Calculated properties

| Formula | Symmetry | experimental value | Method | Calculated band gap Eg [eV] |
|---|---|---|---|---|
| CdGe5Te6 | No. 156 | - | HSE06 with spin-orbit coupling | 0.9 |
| antiperovskite Mg3AsN | No. 221 | - | hybrid DFT (HSE06) | 2.3 |
| copper aluminum dioxide | No. 166 | - | hybrid DFT (HSE06) | 2.5 |
| BeIn2Si4As8 | I-4 | - | hybrid DFT (HSE06) | 1.5 |
| CuLuSeS | No. 156 | - | hybrid DFT (HSE06) | 2.1 |
| SrMgPF | P4/nmm | - | hybrid DFT (HSE06) | 2.5 |
| ThNCl | R-3m | ThNCl (P4/nmm): band gap 3.79 eV (UV-vis diffuse reflectance) | hybrid DFT (HSE06) | 3.0 |
| MgRb2GeCl6 | No. 26 | - | hybrid DFT (HSE06) | 3.5 |
| rutile-type zinc(II) fluoride | - | band gap 7.0 eV | DD-r²SCANH with spin-orbit coupling | 9.4 |
| rhombohedral potassium iodate | - | KIO3 (P1): optical gap 4.02 eV (single crystal, 298 K, optical absorption edge) | hybrid DFT (HSE06) | 4.0 |
| K2PdCl4 | P4/mmm | optical gap 1.83 eV (single crystal, 8 K, optical absorption) | DFT (r2SCAN) | 1.7 |
| TlLuZrF10 | P21 | - | hybrid DFT (HSE06) | 5.3 |
| AlLi2Cl5 | No. 4 | - | r²SCAN+rVV10 | 5.9 |
| Pb2IF3 | P4/nmm | - | hybrid DFT (HSE06) | 3.3 |
| TaTlS2 | No. 194 | - | DFT-PBEsol | 0.0 |
| MgSr2TeO6 | No. 87 | - | hybrid DFT (HSE06) | 4.7 |